DFT results

| crystal | space group | system | theory | calculated energy band gap [eV] | experimental value |
|---|---|---|---|---|---|
| NiIr4(10-11) | No. 166 | 9.3 Å thin film | HSE06 | 0.00 | - |
| Zr2TiNi | P4mm | - | PBEsol | 0.00 | - |
| SnGe3 | No. 122 | - | LDA | 0.00 | - |
| CsRb3Ni2Bi4 | Amm2 | - | PBEsol | 0.00 | - |
| ZnTi2Zr3(110) | No. 123 | 4.3 Å thin film | HSE06 | 0.00 | - |
| InAu2 | - | (101)-cut slab, around 9 angstroms thick, outermost indium swapped out for bismuth | HSE12 | 0.00 | - |
| Cd2SSe(110) | No. 141 | 7.8 Å thin film | HSE06 | 0.98 | - |
| LaCa4Se5 | - | (001)-cut slab, t_film ≈ 15 Å, surface ∥ parent {100}_cubic | HSE06 | 0.00 | - |
| Nb2WCN2 | P-6m2 | - | HSE06 | 0.00 | - |
| La2STe2(100) | No. 36 | 9.0 Å thin film | HSE06 | 1.84 | - |
| MgSc2Ir | - | (110) film, about 9 Å thick (on the ordered crystal's own axes), with Rh for the outermost Ir | HSE06 | 0.00 | - |
| Sc5IrNi4 | P4/mmm | (110) surface, 6.6 Å film | HSE06 | 0.00 | - |
| zirconium disulphide | No. 227 | - | evGW0@r²SCAN | 1.48 | ZrS2 (P-3m1): band gap 1.68 eV (n-type) |
| Ta | Im-3m | (311) surface, 5.4 Å film | vdW-DF2 | 0.00 | bulk Ta (Im-3m): band gap 0 eV (a metal, no gap) |
| Al3ZnCo2(110) | No. 123 | 8.1 Å thin film | N12 | 0.00 | - |
| InAg2Mg2 | - | (100)-cut slab, thickness t ≈ 8 Å (ordered-cell indices) | HSE06 | 0.00 | - |